First-principles data

When CrB-type BV (space group Cmcm, no. 63) is calculated with PBEsol, the V/N is 8.9 Å³ per atom. Experimentally, it has a volume of 9.43 Å³/atom (diffraction).
When PtScTi (space group P-62m, no. 189) is calculated with r2SCAN, the a is 6.593 Å, the c-axis length is 4.432 Å, the theoretical density is 8.597 g cm⁻³, the nearest-neighbor distance averaged over all atoms is 2.630 Å and the Sc–neighbour distance averaged over the 15 closest atoms is 3.176 Å.